Computed values

Calculations on TiHfSr2O6 in I4/m (+2% uniaxial strain along [110]) with PBE yield a unit cell dimension c of 8.079 Å, a D_calc of 6.256 g/cm3, a ⟨dNN⟩ of 2.127 Å, a minimum first-shell coordination distance d_min of Hf of 2.070 Å, a longest Hf bond length in the first coordination shell of 2.105 Å and a ⟨ε⊥⟩ of -0.410 %.
Calculations on tantalum digermanide in P6_222 (-4.5% biaxial strain in the (10-10) plane) with r2SCAN yield a unit cell dimension c of 6.439 Å, a D_calc of 11.99 g/cm3, a ⟨dNN⟩ of 2.559 Å, a minimum first-shell coordination distance d_min of Ta of 2.573 Å, a longest Ta bond length in the first coordination shell of 3.007 Å and a perpendicular strain ε⊥ along the (10-10) normal of 2.932 %. Measurements on unstrained TaGe2 (CrSi2 type, P6222) find a = 4.958, c = 6.751 Å and a density of 11.28 g/cm³ (pycnometric).
Calculations on Bi4Cr2CaSr in P4mm with PBE (remark: not the ground state; doubtful) yield a unit cell dimension c of 10.92 Å.
With PBE, we obtain for AgSbHf2O6 in R3 (remark: doubtful) a unit cell dimension c of 17.73 Å.
Calculations on In2Ag9Au in P4/mmm (+2.4% biaxial strain in the (100) plane) with PBEsol yield a unit cell dimension c of 12.45 Å, a D_calc of 11.00 g/cm3, a ⟨dNN⟩ of 2.866 Å, a minimum first-shell coordination distance d_min of Au of 2.835 Å, a longest Au bond length in the first coordination shell of 2.927 Å and a perpendicular strain ε⊥ along the (100) normal of -3.487 %.
Calculations on GeSi6C7 in I-4m2 (-2% biaxial strain in the (100) plane) with PBE yield a unit cell dimension c of 30.24 Å, a D_calc of 3.722 g/cm3, a ⟨dNN⟩ of 1.875 Å, a minimum first-shell coordination distance d_min of Ge of 1.937 Å, a longest Ge bond length in the first coordination shell of 1.952 Å and a perpendicular strain ε⊥ along the (100) normal of 0.664 %.
Calculations on β-cuprous mercuric iodide (-2.4% biaxial strain in the (100) plane) with r2SCAN yield a unit cell dimension c of 12.32 Å, a D_calc of 6.062 g/cm3, a ⟨dNN⟩ of 2.641 Å, a minimum first-shell coordination distance d_min of I of 2.607 Å, a longest I bond length in the first coordination shell of 2.842 Å and a perpendicular strain ε⊥ along the (100) normal of 2.756 %. In experiments on unstrained Cu2HgI4 (tetragonal (red), I-42m), the density is 6.116 g/cm³. In experiments on unstrained Cu2HgI4 (β, I-42m), a = 6.078, c = 12.254 Å.
With PBEsol, we obtain for α-quartz-type gallium orthoarsenate in P3_121 (+0.8% biaxial strain in the (10-10) plane) a unit cell dimension c of 11.59 Å, a D_calc of 4.130 g/cm3, a ⟨dNN⟩ of 1.729 Å, a minimum first-shell coordination distance d_min of O of 1.706 Å, a longest O bond length in the first coordination shell of 1.844 Å and a perpendicular strain ε⊥ along the (10-10) normal of -0.647 %. Measurements on unstrained GaAsO4 (P3121) find a = 4.986, c = 11.375 Å (173 K, diffraction). Measurements on unstrained GaAsO4 (hexagonal, P3121) find a density of 4.2 g/cm³ (calculated from X-ray cell).
Calculations on MgLi7 in P-6m2 (+2.4% biaxial strain in the (0001) plane) with PBEsol (remark: doubtful: the k-mesh, or the interpolation on it, may be too coarse) yield a unit cell dimension c of 4.960 Å, a D_calc of 0.728 g/cm3, a ⟨dNN⟩ of 3.061 Å, a minimum first-shell coordination distance d_min of Li of 3.059 Å, a longest Li bond length in the first coordination shell of 3.132 Å and a perpendicular strain ε⊥ along the (0001) normal of -1.416 %.
With PBEsol, we obtain for ilmenite-type LiNbO3 in R-3 (+2.4% biaxial strain in the (10-10) plane) a unit cell dimension c of 14.50 Å, a D_calc of 4.310 g/cm3, a ⟨dNN⟩ of 1.937 Å, a minimum first-shell coordination distance d_min of Nb of 1.883 Å, a longest Nb bond length in the first coordination shell of 2.144 Å and a perpendicular strain ε⊥ along the (10-10) normal of -1.399 %. Measurements on unstrained LiNbO3 (R-3) find a = 5.212, c = 14.356 Å (powder, Powder X-ray Rietveld refinement). Measurements on unstrained LiNbO3 (point group 3m, R3c) find a density of 4.7 g/cm³ (single crystal).
With PBEsol, we obtain for NiCe2Si3 in P-6m2 (+3% uniaxial strain along [11-20]) a unit cell dimension c of 7.834 Å, a D_calc of 6.268 g/cm3, a ⟨dNN⟩ of 2.527 Å, a minimum first-shell coordination distance d_min of Ce of 2.924 Å, a longest Ce bond length in the first coordination shell of 3.129 Å and a ⟨ε⊥⟩ of -0.940 %.
Calculations on 10H-zinc(II) sulfide (+1% biaxial strain in the (10-10) plane) with PBE yield a unit cell dimension c of 31.76 Å, a D_calc of 3.962 g/cm3, a ⟨dNN⟩ of 2.360 Å, a minimum first-shell coordination distance d_min of S of 2.360 Å, a longest S bond length in the first coordination shell of 2.376 Å and a perpendicular strain ε⊥ along the (10-10) normal of -0.750 %. As measured, unstrained ZnS (phase not stated) has a density of 4.09 g/cm³ (Irtran 2). As measured, unstrained ZnS (wurtzite 10H, P63mc) has a = 3.824, c = 31.2 Å.